When ordered Hf₀.₂₅Zr₀.₇₅Ag₂ [Immm] is calculated with PET-OMAD-S (machine-learned potential), the heat of formation is -0.08 eV/atom. When AuFeI4 [I-4] (on the lattice of AgFeI4) is calculated with TASK, the net spin moment is 0.83 Bohr magnetons per atom. When Zr₂CuAs₄ [P4̄m2] ((001) in-plane biaxial strain of -0.75%) is calculated with r2SCAN meta-GGA, the lowest Γ-point phonon frequency excluding acoustic modes (imaginary reported as negative) is 79.57 cm^-1. When ScInSb₂S₆ [R3m] is calculated with r2SCAN+rVV10, the mass per unit volume is 4.269 g/cm³, the mean distance to the closest neighbouring atom is 2.622 Å, the length of lattice vector a is 3.820 Å, the cell length c is 55.01 Å and the mean first-shell distance ⟨R⟩ for the S site is 2.706 Å. We ran r2SCAN meta-GGA on ordered ZnSe₀.₂Te₀.₈ [R3̄m] (remark: doubtful) and found that its electronic density of states near the Fermi level (within about 0.2 eV) is 0.365 states/eV per atom. When Rb₂TaCl₃F [Immm] is calculated with GGA-PBEsol, the lowest Γ-point phonon frequency excluding acoustic modes (imaginary reported as negative) is 36.41 cm^-1. We ran GGA-PBEsol on SbTaO₄ [Pnc2] and found that its direction-averaged optical dielectric constant is 6.410 and its isotropically averaged refractive index n(λ → ∞) is 2.532. When SbTaO4 (stibiotantalite, Pna21) is measured, the refractive index is 2.37 (at 589 nm, least principal value). When Mg₂Zn₅STe₆ [R3m] is calculated with PET-OMat-S (machine-learned potential), the C44 is 14.74 GPa, the ν_VRH is 0.312, the longitudinal sound velocity v_l (polycrystalline) is 3.675 km s⁻¹, the shear sound speed (polycrystalline) is 1.921 km s⁻¹ and the Debye temperature from elastic constants is 207.1 K. We ran rVV10 on cinnabar (HgS) ((112̄0) in-plane biaxial strain of +1.6%) and found that its mean atomic volume is 25.6 Å³/atom. Measurements on unstrained HgS (P3221) find a volume of 23.55 Å³/atom (diffraction). We ran r2SCAN+D3(BJ) on KLaSi₂O₆ [Fm3̄m] and found that its electron effective mass m* is 0.34 m₀. When YAgS₂ [P3m1] is calculated with r2SCAN meta-GGA, the electron effective mass m* is 0.93 m₀. We ran r2SCAN meta-GGA on AgZn₂AlS₂O₂ [Fmm2] (remark: doubtful) and found that its direction-averaged optical dielectric constant is 5.171 and its isotropically averaged refractive index n(λ → ∞) is 2.274. When VTiSiC3 [P3m1] is calculated with r2SCAN meta-GGA, the lowest Γ-point phonon frequency excluding acoustic modes (imaginary reported as negative) is 107.8 cm^-1. We ran PET-OMAD-S+D3(BJ) (machine-learned potential) on ordered MgS₀.₅Se₀.₅ [R3̄m] ((0001) in-plane biaxial strain of -0.5%) and found that its mean atomic volume is 17.9 Å³/atom. We ran r2SCAN meta-GGA on Ge₄Sn₂SeTe₅ [P3m1] (remark: doubtful) and found that its cell length c is 22.27 Å. We ran GGA-PBEsol on W2Ru5Ag [Amm2] and found that its electron-phonon resistivity at 300 K is 31.4 μΩ·cm. When Mg₂Sc₂MoWO₈ [C2/m] (uniaxial strain ε = -1.5% along [010]) is calculated with HSE06 hybrid DFT (remark: not the ground state), the net spin moment is 0.00 Bohr magnetons per atom. When Hf₂GaZn₃ [R3̄m] is calculated with PET-OMAD-S (machine-learned potential), the isotropic shear modulus μ (Hill approximation) is 74.84 GPa, the isotropic Young's modulus in the Voigt–Reuss–Hill (VRH) scheme is 185.8 GPa, the C11 is 221.1 GPa, the C12 is 73.71 GPa, the C13 is 70.39 GPa and the C33 is 205.4 GPa. We ran GGA-PBEsol on Al₂CO [P4̄m2] ((001) in-plane biaxial strain of +1%) and found that its strain energy is 1.421 meV per atom and its average in-plane stress (tensile positive) is 2.085 GPa. We ran GGA-PBEsol on Zr₂InN [R3m] and found that its lowest Γ-point phonon frequency excluding acoustic modes (imaginary reported as negative) is 85.25 cm^-1, its phonon-limited basal-plane resistivity at 300 K is 23.80 μΩ·cm, its c-axis resistivity due to electron-phonon scattering at 300 K is 57.18 μΩ·cm, its e-ph coupling constant is 0.355 and its electron mean free path at 300 K is 6.426 nm. When WMo3 [C2/m] is calculated with HSE06 hybrid DFT, the calculated band gap is 0.00 eV. We ran DFT-LDA on AgAuS₂ [C2/m] (uniaxial strain ε = +2% along [100]) (remark: without LO-TO splitting) and found that its top zone-centre optical mode is 321 cm^-1. We ran GGA-PBEsol on CoCu₅ [Cmmm] (using the PdCu₅ cell parameters) (remark: without LO-TO splitting) and found that its top zone-centre optical mode is 231 cm^-1. We ran WC on ordered Pt₅In₀.₅Ga₀.₅ [C2/m] and found that its calculated band gap is 0.00 eV.